Simulation summary

* V2AlC MAX phase [P63/mmc]: PET-OMAD-S (machine-learned potential) average volume per atom 11.7 Å³ per atom
* gamma-CuBr [F-43m]: PBEsol+U average volume per atom 21.9 Å³ per atom [measured: volume = 23.03 Å³/atom (diffraction)]
* GaAlO₃ [R3c]: PET-OMAD-S (machine-learned potential) average volume per atom 9.1 Å³ per atom
* ordered GaP₀.₁₂₅As₀.₇₅Sb₀.₁₂₅ [Pmm2], +1% equibiaxial strain in (001): PET-OMAD-S (machine-learned potential) E_strained − E_unstrained 1.390 meV atom⁻¹, mean in-plane normal stress in the tension-positive convention 0.950 GPa
* barium oxide (BaO) [P4/nmm]: HSE theoretical band gap Eg 4.16 eV [measured: BaO (rocksalt, Fm-3m): band gap = 4.0 eV]
* Fe2GaSb [P21]: SevenNet-0 (machine-learned potential) average volume per atom 14.5 Å³ per atom
* ZrV₂N₃ [I4/mmm]: LDA electronic DOS in a window of about ±0.2 eV centered on the Fermi energy 0.656 states/eV per atom
* LiBiTe2 [R-3m]: r²SCAN shear modulus (VRH average) 18.96 GPa, E_Hill 47.48 GPa, elastic stiffness coefficient c11 64.52 GPa, elastic stiffness coefficient c12 19.81 GPa, elastic stiffness coefficient c13 18.25 GPa
* LiCrS₂ [C2/m], ε_biax = +1.6% in the (001) plane, all other strains zero: HSE maximum site-projected spin moment 2.996 μB [measured: unstrained LiCrS2 (P-3m1): ordered moment = 2.26 μB (for Cr, powder neutron diffraction)]
* ZrWC [Ima2]: PET-OMAD-S (machine-learned potential) (remark: without LO-TO splitting) maximum zone-center phonon frequency (no LO-TO splitting) 560 1/cm
* GeMoO₅ [Pmn2₁], [010] axis strained uniaxially by +3%: GGA-PBEsol maximum first-shell Ge–neighbour separation r_max 2.157 Å, mean transverse strain ε_trans -0.464 %
* Ru₂Co [C2/c]: TPSS electronic DOS in a window of about ±0.2 eV centered on the Fermi energy 1.052 states/eV per atom
* Ta₃CN₂ [C2/m], [100] axis strained uniaxially by -1%: r²SCAN electronic DOS in a window of about ±0.4 eV centered on the Fermi energy 0.343 states/eV per atom, E_strained − E_unstrained 1.472 meV atom⁻¹, longitudinal stress in uniaxial tension (+) or compression (−) -3.873 GPa
* PdNiGe2 [P21/m], +1% biaxial strain in the (001) plane: GGA-PBE maximum first-shell Ni–neighbour separation r_max 2.936 Å, out-of-plane strain ε⊥ for the (001) orientation -1.202 %
* Ca₂In₂O₅ [Ima2], +1% equibiaxial strain in (001): GGA-PBE E_strained − E_unstrained 1.794 meV atom⁻¹, mean in-plane normal stress in the tension-positive convention 1.965 GPa
* magnesium metasilicate (MgSiO₃) [C2/m]: HSE06@PBE theoretical band gap Eg 6.33 eV [measured: MgSiO3 (enstatite, Pbca): band gap = 8.8 eV (300 K, normal-incidence specular reflectance)]
* InB₇N₈ [Cmm2], external pressure of 2 GPa: LDA (remark: doubtful) directional harmonic mean hole mass ⟨1/mh*⟩⁻¹ 0.701 m_0
* RuIrSi4 [P4/mmm]: GGA-PBE calculated density 7.286 g cm⁻³, avg. NN distance rNN 2.463 Å, a-axis length 3.927 Å, unit-cell edge length c 5.995 Å, mean distance d_avg of the 8 nearest atoms from the Ir site 2.481 Å
* NbW₃Si₈ [Cmmm], [010] axis strained uniaxially by +2%: LDA electronic DOS in a window of about ±0.4 eV centered on the Fermi energy 0.246 states/eV per atom
* ordered InP₀.₂As₀.₈ [I4̄]: r2SCAN+D3(BJ)-ATM average volume per atom 27.6 Å³ per atom
* In₃Ga₂AlN₆ [Cm]: r²SCAN a-axis length 12.31 Å, b-axis length 3.336 Å, unit-cell edge length c 7.994 Å, calculated density 6.233 g cm⁻³, avg. NN distance rNN 1.985 Å, interaxial angle β in the conventional cell 105.0 deg
* GeHfO3 [I4/m], at 0.5 GPa: GGA-PBE a-axis length 12.98 Å, unit-cell edge length c 3.885 Å, calculated density 6.074 g cm⁻³, avg. NN distance rNN 1.925 Å, mean distance d_avg of the 5 nearest atoms from the Hf site 2.062 Å
* Pd₃Cd₃Sb₂ [Pm]: PET-OMat-S (machine-learned potential) average volume per atom 20.4 Å³ per atom
* ordered SnS₀.₅Se₁.₅, freestanding sheet: HSEsol theoretical direct gap Eg,dir 1.502 eV
* Pb₂Zn₃S₄Se [R3m]: GGA-PBEsol theoretical direct gap Eg,dir 1.171 eV
* ordered InSbSe₀.₅S₀.₅Te₂ [Imm2]: GGA-PBEsol average volume per atom 27.8 Å³ per atom
* WZ indium phosphide: GGA-PBE elastic stiffness coefficient c33 119.4 GPa, elastic stiffness coefficient c44 25.77 GPa, Poisson's ratio (Hill) 0.278, Vickers hardness predicted by an empirical model 4.671 GPa, speed of sound (longitudinal, polycrystalline) 4.686 km s⁻¹, polycrystalline transverse sound velocity 2.599 km s⁻¹ [measured: InP (F-43m): Poisson's ratio = 0.36, microindentation hardness = 435 kgf/mm², longitudinal speed of sound = 5.13 km/s, transverse speed of sound = 3.1 km/s]
* cadmium selenide (CdSe) [P6₃/mmc]: GGA-PBEsol average volume per atom 22.8 Å³ per atom [measured: CdSe (P63mc): volume = 28.05 Å³/atom (diffraction)]
* ordered Ge₀.₈₇₅Si₀.₁₂₅ [Amm2], +4.5% shear, axes [001] and [100]: GFN1-xTB (tight binding) E_strained − E_unstrained 6.110 meV atom⁻¹, shear stress 1.791 GPa
* ordered Rb₄Sn₀.₅Ge₀.₅S₄ [F4̄3m], uniaxially strained by +1.5% along [001], zero transverse strain: GGA-PBEsol avg. NN distance rNN 2.757 Å, minimum first-shell distance around Sn 2.408 Å, maximum first-shell Sn–neighbour separation r_max 2.408 Å
* Tl₂Pb₂FeO₆ [I4/mmm]: GGA-PBE average volume per atom 15.3 Å³ per atom
* TaNb2CN2 [P-6m2]: LDA theoretical band gap Eg 0.00 eV